First-principles data

Calculations on monoclinic In3GeBi in P21/m with MACE-MPA-0 (machine-learned potential) yield a volume of 27 Å³/atom.
Calculations on monoclinic BaIn2O4 in P21/m ((100) in-plane biaxial strain of +1.6%) with DFT (PBEsol) yield a volume of 16 Å³/atom. Experimentally, unstrained BaIn2O4 (P21/c) has a volume of 14.68 Å³/atom (diffraction).
Calculations on trigonal Sn3Pt2Se10 in P-3m1 ((0001) in-plane biaxial strain of -1%) with r2SCAN+D3(BJ) yield a volume of 24 Å³/atom.
With DFT (PBEsol), we obtain for Pd3InSn2 in P63/mmc a volume of 20 Å³/atom.
With DFT (PBEsol), we obtain for tetragonal RhPdAs in P4/nmm a volume of 15 Å³/atom.
Calculations on hexagonal ditungsten trinitride (+2.4% strain applied along the [0001] axis) with HSE06+D3(BJ) yield a volume of 11 Å³/atom.
With r2SCAN+D3(BJ), we obtain for HfSbTe4 in C2 a volume of 32 Å³/atom.
With DFT (LDA), we obtain for body-centered cubic tantalum a volume of 17 Å³/atom. Experimentally, Ta (Im-3m) has a volume of 18.06 Å³/atom (diffraction).
Calculations on tetragonal Au4Zn4Ge in I4/mmm with DFT (r2SCAN) yield a volume of 16 Å³/atom.
Calculations on monoclinic C5H12N2S in P21/c with r2SCAN+D3(BJ) (remark: doubtful: two programs disagree under rVV10) yield a volume of 9 Å³/atom. As measured, C5H12N2S (P21/c) has a volume of 9.82 Å³/atom (293 K, diffraction).
Calculations on tetragonal gallium nitride in P42/mnm with r2SCAN+rVV10 yield a volume of 12 Å³/atom. Experimentally, GaN (P63mc) has a volume of 11.52 Å³/atom (diffraction).
With DFT (r2SCAN), we obtain for Al2NAs in R-3m a volume of 15 Å³/atom.
Calculations on tetragonal Y2CoCu in P4/mmm with DFT (r2SCAN) (remark: not the ground state) yield a volume of 20 Å³/atom.
Calculations on monoclinic ordered Zr0.5Ti0.5N in C2 ((010) in-plane biaxial strain of -1.5%) with DFT (PBEsol) yield a volume of 10 Å³/atom.
With PET-MAD-S 1.6 (machine-learned potential), we obtain for Na5InF8 in I-4 a volume of 11 Å³/atom.
Calculations on rhombohedral TlCu2InCl6 in R-3 (-1.5% strain applied along the [11-20] axis) with DFT (PBEsol) yield a volume of 27 Å³/atom.